Sn<sub>2</sub>F<sub>3</sub>I (Cmcm) (-0.5% uniaxial strain along [100]) was studied in LDA, where its volume equals 20.8 Å³/atom. Experiment gives unstrained Sn2F3I (Cmcm) a volume of 22.97 Å³/atom (diffraction). Within PBEsol, Fe<sub>3</sub>Zn (Pm-3m) (on the lattice of Fe3Ag) (remark: doubtful) is found to have a magnetic moment of 1.89 μB/atom. Within PBEsol, HfNbC<sub>2</sub> (R-3m) (on the lattice of TaNbC2) is found to have a density of states within about 0.2 eV of the Fermi level of 0.267 states/eV per atom. Within LDA, MgTaNbO<sub>6</sub> (P4<sub>2</sub>nm) (remark: doubtful: it includes the strain energy of another functional's geometry) is found to have a formation energy of -3.15 eV/atom. Hf2ZrS6 (C2/m) (-4.5% biaxial strain in the (001) plane, other dimensions held) was studied in PET-OMat-S+D3(BJ) (machine-learned potential), where its lowest optical phonon at the zone centre (negative if imaginary) equals 58.28 cm⁻¹. Within PBE, Ta<sub>2</sub>ZrCN<sub>2</sub> (Pm) is found to have a theoretical band gap of 0.00 eV. Within PBEsol, ScAlN2 (P3m1) (on the lattice of GaAlN2) is found to have a static dielectric constant of 10.3. Within PBE+SOC, a 2D sheet of NaTa<sub>2</sub>S<sub>4</sub> is found to have a density of states within about 0.2 eV of the Fermi level of 0.357 states/eV per atom. rock-salt CdTe (Fm-3m) was studied in PBE, where its formation energy equals -0.28 eV/atom. As measured, CdTe (zincblende, F-43m) has a formation enthalpy of -100 kJ/mol, or -0.518 eV/atom. Within PET-MAD-S 1.6+D3(BJ) (machine-learned potential), In<sub>3</sub>Ga<sub>2</sub>PAs<sub>4</sub> (Imm2) is found to have a volume of 25.2 Å³/atom. Within r2SCAN, InGe (I-4m2) is found to have a volume of 22.6 Å³/atom. Within HSE06, tetragonal PbTiO<sub>3</sub> (+2.4% uniaxial strain along [001]) is found to have a theoretical band gap of 3.29 eV. Ba<sub>3</sub>Sn<sub>2</sub> (P4<sub>3</sub>2<sub>1</sub>2) (-1.5% uniaxial strain along [001], other dimensions held) was studied in PBE+D3(BJ) (remark: doubtful: the k-points may have missed a band edge, or a crossing of bands), where its electron effective mass equals 1.46 m_e. Within PBE, La<sub>7</sub>Pt<sub>3</sub> (P6<sub>3</sub>mc) is found to have a density of 8.386 g/cm³, a mean distance to the nearest neighbour of 2.981 Å, a lattice constant a of 10.39 Å, a lattice constant c of 6.597 Å and a mean distance from the Pt site to its 6 nearest neighbours of 3.021 Å. ordered InP<sub>0.75</sub>As<sub>0.25</sub> (Cm) (+1.5% biaxial strain in the (001) plane) was studied in LDA (remark: doubtful: the gap is so narrow that the bands may be crossed or inverted), where its theoretical smallest direct gap equals 0.062 eV. Within rSCAN, CuRh<sub>2</sub>Se<sub>4</sub> (Fd-3m) is found to have a theoretical band gap of 0.00 eV. Experiment gives CuRh2Se4 (Fd-3m) a band gap of 0 eV (a metal, no gap).